Simulation summary

Formula	Symmetry	System	Theory	Remark	Result	experimental value
Fe₂Ni intermetallic	#164	+0.75% biaxial strain in the (10-10) plane	MEAM (force field)	-	energy relative to the unstrained cell 1.069 meV/atom; mean in-plane stress, positive in tension 1.964 GPa	-
CuSbS₂	#160	-	DFT-PBE	-	density of states within about 0.2 eV of the Fermi level 0.556 states/eV per atom; mean Fermi velocity 4.374 10⁵ m/s	-
α-TeO₂	-	+1.6% biaxial strain in the (001) plane, other dimensions held	DFT-PBE	without LO-TO splitting	top optical phonon 728 cm⁻¹	unstrained TeO2 (P43212): highest zone-centre phonon 786 cm⁻¹ (single crystal, 85 K, Raman scattering)
PbGe3	C2/m	-	DFT (LDA)	-	volume 26.7 Å³ per atom	-
VW2S5Se	-	sheet, on the lattice of NbW2S5Se	DFT-PBE	-	mean distance to the nearest neighbour 2.412 Å; height between the outermost atoms 3.220 Å; mean distance from the V site to its 6 nearest neighbours 2.423 Å	-
SnSi₄C₂Ge₃	#8	+1% uniaxial strain along [001]	DFT-PBE	-	longest distance from Sn to its first shell of neighbours 2.249 Å; mean transverse strain -0.201 %	-
Ti₃Al₅ intermetallic	#47	+2% uniaxial strain along [100]	DFT-PBEsol	-	volume 15.8 Å³ per atom	-
magnesium zinc oxide (MgZnO₂)	#123	-1.5% biaxial strain in the (100) plane	DFT-PBE	-	calculated band gap 1.48 eV	MgZnO2 (alloy, P63mc): band gap 4.5 eV (film)